First-principles data

| Crystal | Space group | Theory | Volume [Å³/atom] | measured |
|---|---|---|---|---|
| LaAlO3 | C2/m | DFT (r2SCAN) | 18.8 | LaAlO3 (Pm-3m): volume = 11.08 Å³/atom (diffraction) |
| Li2CuF6 | P42/mnm | DFT (r2SCAN) | 10.2 | - |
| Mg2MoO5 | P-1 | DFT (r2SCAN) | 12.3 | - |
| InTi4N5 | P2/m | DFT (r2SCAN) | 11.8 | - |